Calculations on rhombohedral graphite (carbon) (started as C2/m) with r²SCAN+rVV10 yield a calculated band gap Eg of 0.0 eV. As measured, C (diamond) has a band gap of 5.47 eV (near room temperature).

Calculations on γ-indium monoselenide [R3m] with vdW-DF-cx yield a calculated lowest direct bandgap of 0.200 eV. Experiment gives it a smallest direct gap of 1.35 eV (rhombohedral).

Calculations on D88 pentatitanium trisilicide with PET-OMAD-S (machine-learned potential) yield a volume per atom of 15 A^3/atom. In the lab, it shows a volume of 15.57 Å³/atom (diffraction).

Calculations on RuCuAl2 [P4/mmm] with PET-OMat-S (machine-learned potential) yield an arithmetic mean of the Voigt and Reuss shear moduli of 86.38 GPa, a polycrystalline Young's modulus (Hill) of 218.3 GPa, a C11 of 244.7 GPa, a C12 of 115.8 GPa, a C13 of 103.3 GPa and a C33 of 250.7 GPa.

With rigid-ion Morse (force field), we obtain for Sr2TiSnO6 [I4/m] (+1.2% biaxial strain in the (001) plane) (remark: doubtful) a strain energy of 3.120 meV/atom and a mean in-plane stress σ∥ (positive = tensile) of 3.193 GPa.

With LDA, we obtain for AlN [F-43m] a mean clamped-ion dielectric constant of 4.540, a static refractive index n(0) averaged over directions of 2.131 and an optical birefringence (extraordinary minus ordinary) of 0.000. Experimentally, AlN (F-43m) has an electronic permittivity of 4.2 (zinc blende). Experimentally, AlN (P63mc) has a refractive index of 2.15 (infrared).

Calculations on ordered GaSe0.75S0.25 [P3m1] (-3.6% biaxial strain in the (0001) plane, other dimensions held) with GW (G0W0@PBE) yield a calculated lowest direct bandgap of 2.603 eV.

With EAM (force field), we obtain for NiPtAg2Cu4 [P4/mmm] a volume per atom of 14 A^3/atom.

With PBE, we obtain for FeNi7 [Fm-3m] a density of 8.817 g/cm^3, a mean nearest-neighbor separation of 2.495 Å, a unit cell dimension a of 7.058 Å and an average of the 12 shortest interatomic distances from the Fe site of 2.495 Å.

Calculations on Na2ReSe4 [P-62m] with PBE yield a density of electronic states g(E) within roughly 0.4 eV on either side of the Fermi level of 0.610 states/eV per atom.

Calculations on In2AlP3 [P3m1] with MACE-MPA-0 (machine-learned potential) yield a formation energy per atom of -0.3 eV atom⁻¹.

With r²SCAN+D3(BJ), we obtain for AuAg3In2 [P-6m2] (+2.4% biaxial strain in the (0001) plane) a calculated band gap Eg of 0.0 eV.

Calculations on Ni3Au [Pm-3m] with WC (remark: doubtful: the pseudopotential, basis or grid may have caused an error) yield a frequency of the lowest Γ-point optical mode (negative values denote imaginary frequencies) of 75.35 1/cm.

With AM05, we obtain for bcc tantalum a density of electronic states g(E) within roughly 0.2 eV on either side of the Fermi level of 1.280 states/eV per atom, an average electron speed at the Fermi level of 6.231 10⁵ m/s, an arithmetic mean of the Voigt and Reuss shear moduli of 74.37 GPa, a polycrystalline Young's modulus (Hill) of 199.8 GPa, a C11 of 299.4 GPa and a C12 of 169.1 GPa. In the lab, it shows a shear modulus of 68.9 GPa (fiber), a Young's modulus of 190 GPa, a C11 of 267 GPa (bcc, single crystal, 298 K) and a C12 of 156 GPa (bcc).

Calculations on Li2InSn [Fm-3m] (at 8 GPa) with PBEsol yield a volume per atom of 16 A^3/atom.

With PBE, we obtain for KTiOSe [Pmm2] (+1.5% biaxial strain in the (100) plane, other dimensions held) a magnetic moment per atom of 0.2 μ_B/atom.